Computed values

| compound | symmetry | system | theory | remark | result | observed |
|---|---|---|---|---|---|---|
| elemental silicon | Pm-3m | +1.5% biaxial strain in the (001) plane | r2SCAN | - | average DOS within approximately ±0.2 eV of the Fermi level 0.408 states/eV per atom; Fermi velocity averaged over the Fermi surface 13.52 10⁵ m/s | - |
| PtNiCu2Al6 | P3m1 | - | TM | - | average DOS within approximately ±0.2 eV of the Fermi level 0.198 states/eV per atom | - |
| RhAgP<sub>2</sub>O<sub>8</sub> | C2/m | +2% biaxial strain in the (001) plane | r2SCAN | - | spin polarization P close to the Fermi level -21.64 %; highest spin magnetic moment among all atomic sites 0.439 Bohr magnetons; ⟨σ<sub>∥</sub>⟩ (tension positive) 3.516 GPa | - |
| CdTiWO<sub>6</sub> | P-31c | - | PBEsol | - | calculated minimum direct band gap 2.665 eV | - |
| CaRhFeAsP | Imm2 | +2.25% shear strain between [010] and [001] | PBEsol+DMFT | - | maximum long-time d-shell magnetic moment in the paramagnetic phase 0.342 Bohr magnetons; max. instantaneous d moment 1.771 Bohr magnetons; ratio of the quasiparticle effective mass to the band mass 1.284 | - |
| cubic trihafnium tetranitride | I-43d | +1.2% uniaxial strain along [111] | vdW-DF-cx | - | calculated minimum direct band gap 0.913 eV | unstrained Hf3N4 (I-43d): band gap = 2.05 eV (soft X-ray absorption and emission spectroscopy) |
| Cu<sub>3</sub>PTe<sub>4</sub> | P-43m | - | PBEsol | - | average DOS within approximately ±0.2 eV of the Fermi level 0.391 states/eV per atom | - |
| Ti<sub>4</sub>MoRh<sub>3</sub> | P4/mmm | - | PBEsol | - | average DOS within approximately ±0.2 eV of the Fermi level 0.856 states/eV per atom | - |
| C<sub>18</sub>H<sub>10</sub>Cl<sub>2</sub>O<sub>2</sub>S<sub>2</sub> | P-1 | at 2 GPa | r2SCAN+D3(BJ) | - | unit cell dimension a 3.628 Å; b 8.497 Å; cell length c 10.97 Å; ρ 1.941 g/cm³; ⟨d<sub>NN</sub>⟩ 1.264 Å; shortest bond length from O to its first coordination sphere 1.225 Å | C18H10Cl2O2S2 (P-1): a = 3.861, b = 8.825, c = 11.232 Å (single crystal, 130 K, single-crystal X-ray diffraction, on the paper's own axes) |
| Nb<sub>8</sub>Ni<sub>3</sub>Au | C2/m | - | r2SCAN | - | average DOS within approximately ±0.4 eV of the Fermi level 0.760 states/eV per atom; shear modulus (VRH average) 70.45 GPa; aggregate Young's modulus Y (VRH) 188.1 GPa; Poisson's ratio (Voigt–Reuss–Hill average) 0.335; polycrystalline longitudinal elastic wave velocity v<sub>l</sub> 5.412 km s⁻¹; transverse acoustic velocity v<sub>T</sub> in polycrystalline form 2.698 km s⁻¹ | - |
| strontium nickelate | P6<sub>3</sub>mc | - | WC | doubtful: it includes the strain energy of another functional's geometry | ΔE<sub>f</sub> -1.74 eV/atom | - |
| PbGeSeO<sub>6</sub> | P312 | -1.5% uniaxial strain along [0001] | PBEsol | - | mean atomic volume 12.7 Å³ per atom | - |
| hexagonal moly disilicide | - | +3% uniaxial strain along [0001], other dimensions held | Hartree-Fock | - | calculated band-gap energy 5.50 eV | - |
| Cu<sub>3</sub>CdO<sub>4</sub> | R-3m | - | PBEsol | - | mean atomic volume 10.0 Å³ per atom | - |
| TiPdAu<sub>6</sub> | C2/m | - | HSE06 | - | average DOS within approximately ±0.2 eV of the Fermi level 0.373 states/eV per atom | - |
| Rh<sub>4</sub>NiCu<sub>5</sub> | P3m1 | -1% biaxial strain in the (0001) plane | PBEsol | - | out-of-plane strain ε<sub>⊥</sub> for the (0001) orientation 0.732 % | - |